Computed values

When a freestanding sheet of Ga1 In5 Se1 Te5 is calculated with PBE0@PBE, the theoretical energy band gap is 2.5 eV. Experiment gives CuInSSe (alloy, I-42d) a band gap of 1.2 eV. When CuInSSe (Cc) is calculated with DFT-PBE (remark: doubtful: the gap is so narrow that the bands may be crossed or inverted), the theoretical energy band gap is 0.0 eV. We ran HSE06@PBE on La1 Nb2 O8 Y1 (C2, #5) and found that its theoretical energy band gap is 5.5 eV. We ran DFT-PBE on Mn1 P2 V1 (Pmn21, #31) and found that its theoretical energy band gap is 0.0 eV. We ran HSE06@PBE on a freestanding sheet of AlCl3 (aluminum chloride) (C2/m, #12) (3-layer-thick film) and found that its theoretical energy band gap is 6.8 eV. We ran HSE06@PBE on C4 Si3 Sn1(11-20) surface (P3m1, #156) (slab thickness = 8.0 Å) and found that its theoretical energy band gap is 1.0 eV. As measured, Ge2 S1 Se1 (alloy, Pnma) has a band gap of 1.28 eV (optical absorption). When Ge2 S1 Se1 (Pmc21, #26) is calculated with rev-vdW-DF2, the theoretical energy band gap is 0.8 eV. When Al2 P1 Sb1(11-20) surface (R3m, #160) (slab thickness = 12.4 Å) is calculated with PBE+D3, the theoretical energy band gap is 0.6 eV. Measurements on bulk SiC (3C, F-43m) find a band gap of 2.36 eV (300 K). We ran DFT-PBEsol on zinc-blende silicon carbide(110) surface (10.8 Å thick hydrogen-passivated film) and found that its theoretical energy band gap is 1.7 eV. When Mo1 Se1 Te1 (P-3m1, #164) is calculated with DFT-PBE, the theoretical energy band gap is 0.4 eV. We ran DFT-PBEsol on Al1 In1 N4 Sc1 Y1 (Cm, #8) and found that its theoretical energy band gap is 1.7 eV. Measurements on bulk LaIr2Si2 (P4/nmm) find a band gap of 0 eV (a metal, no gap). When CaBe2Ge2-type LaIr2Si2(100) surface (slab thickness = 8.4 Å) is calculated with DFT (LDA), the theoretical energy band gap is 0.0 eV. Measurements on bulk TiO2 (brookite, Pbca) find a band gap of 3.2 eV (approximate). When the (010) facet of brookite (titanium dioxide) (slab thickness = 9.2 Å) is calculated with DFT-PBEsol, the theoretical energy band gap is 2.6 eV. When Pb1 S6 Si2 Sn1 (R3, #146) is calculated with WC, the theoretical energy band gap is 1.1 eV. We ran optB86b-vdW on a sheet of SnPtS4 (P2/m) (1 layer) and found that its theoretical energy band gap is 1.2 eV. We ran HSE06@PBE on a freestanding sheet of Br6 Ge1 Zn1 (R3, #146) (layer number N = 1) and found that its theoretical energy band gap is 2.5 eV. When GeSe (Pnma) is measured, the band gap is 1.14 eV (orthorhombic, single crystal). We ran DFT-r2SCAN on orthorhombic germanium selenide and found that its theoretical energy band gap is 0.8 eV. When the (010) surface of AlBN2 (Cm) (6.7 Å film) is calculated with HSE06@PBE, the theoretical energy band gap is 3.2 eV. We ran DFT-PBE on the (11-20) surface of SnGeSTe (R3m) (4.1 Å film) and found that its theoretical energy band gap is 1.0 eV. As measured, bulk Sc2Se3 (Fddd) has a band gap of 2.13 eV. We ran PW91 on the (010) facet of Sc2Se3 (scandium(III) selenide) (Pnma, #62) (slab thickness = 7.6 Å) and found that its theoretical energy band gap is 1.6 eV. When bulk CoTa2O6 (trirutile, P42/mnm) is measured, the band gap is 3.22 eV (powder, UV-Vis diffuse reflectance). We ran DFT-PBEsol on trirutile cobalt tantalate(001) surface (slab thickness = 9.0 Å) and found that its theoretical energy band gap is 0.0 eV. We ran HSE06@PBE on Al1 In1 O3 (P63/mmc, #194) and found that its theoretical energy band gap is 4.0 eV. When the (100) surface of Li2AgAlN2 (Pmn21) (9.7 Å film) is calculated with DFT (LDA) (remark: doubtful: the cells may differ in a second way, such as a distortion that only some of them made, so their differences needn't come from the stated change), the theoretical energy band gap is 1.0 eV. When a (0001) film of MgTiO3 (about 9 Å thick, with Sn for the outermost Mg) is calculated with DFT-PBE, the theoretical energy band gap is 2.9 eV. We ran DFT-PBE on Cl1 Fe1 P1(100) surface (Pmn21, #31) (slab thickness = 8.3 Å) (remark: doubtful) and found that its theoretical energy band gap is 0.0 eV. When a freestanding sheet of Janus PtSSe (layer number N = 1) is calculated with DFT-PBEsol, the theoretical energy band gap is 1.5 eV. We ran HSE06@PBE on O4 Si1 Sn1(100) surface (P-421m, #113) (slab thickness = 8.9 Å) and found that its theoretical energy band gap is 3.8 eV. When Mg2 N4 Si1 Sn1 (I-4, #82) is calculated with HSE06@PBE, the theoretical energy band gap is 3.2 eV. When Ga1 In3 N4 (Cm, #8) is calculated with SCAN, the theoretical energy band gap is 0.3 eV. We ran DFT-PBEsol on a film with its surfaces parallel to the (010) planes of CoB (cobalt monoboride) (thickness of about 11 Å, with substitution of the outermost B by P) and found that its theoretical energy band gap is 0.0 eV. When Cd2 S2 Se1 Zn1(010) surface (Imm2, #44) (slab thickness = 6.1 Å) is calculated with HSE06@PBE, the theoretical energy band gap is 2.6 eV. When Ba1 O6 Pb1 Sn2 (Fm-3m, #225) is calculated with HSE06@PBE, the theoretical energy band gap is 2.9 eV.